Computed values

We ran DFT-r2SCAN on DyK2O6Pu [Fm-3m, No. 225] and found that its magnitude of the Pu spin magnetic moment with spin-orbit coupling, excluding 4f moments is 1.08 μB and its net spin magnetisation M_spin of the non-4f electrons with SOC is 0.10 μB per formula unit. We ran DFT-r2SCAN on GaRu2Sc4Zn [R-3m, No. 166] (remark: metallic, and in good metals electrons carry most of the heat) and found that its Pugh's ductility index (B/G) is 2.60, its longitudinal acoustic velocity is 5.40 km/s, its shear sound velocity is 2.72 km/s, its average elastic wave velocity v_m is 3.05 km/s, its θ_D is 351 K and its κ_ph,min is 0.90 W/(m·K). When cubic double perovskite Ba2NaO6Os is calculated with DFT-r2SCAN, the total magnetic moment per atom is 0.1 μB per atom. When it is measured, the net moment is 0.02 μB/atom (in a saturating field, roughly, the net moment of a canted antiferromagnet, at a low temperature, by magnetisation measurements, on a single crystal). When Au4TiZn5 [P4/mmm, No. 123] is calculated with DFT-r2SCAN, the Fermi-level density of states is 0.28 per eV per atom. We ran r2SCAN+rVV10 on C9H13NO2S [P21, No. 4] and found that its shear modulus is 6.6 GPa, its Young's modulus E is 17.0 GPa, its ν is 0.28, its density is 1.44 g cm⁻³, its bulk modulus −V(∂P/∂V) is 12.8 GPa and its A_U is 1.3. When AuMg5Pt4 [P4/mmm, No. 123] is calculated with DFT-r2SCAN, the bare plasma frequency ω_pl is 6.56 eV, the √⟨v_F²⟩ is 11.0 ×10⁵ m/s, the electrical resistivity times electron MFP is 13.4 ×10⁻¹⁶ Ω m², the lowest free-carrier plasma energy is 6.03 eV, the maximum plasma frequency is 7.50 eV and the resistivity–mean free path product along the best axis is 11.2 ×10⁻¹⁶ Ω m². We ran DFT-r2SCAN on PdPtCu2 [P4/mmm] and found that its ρλ figure of merit along the worst transport axis is 8.74 ×10⁻¹⁶ Ω m². When Al3CoHf2 [P63/mmc, No. 194] is calculated with DFT-r2SCAN, the Hf local moment is 0.19 μB and the Co local moment is 1.20 μB.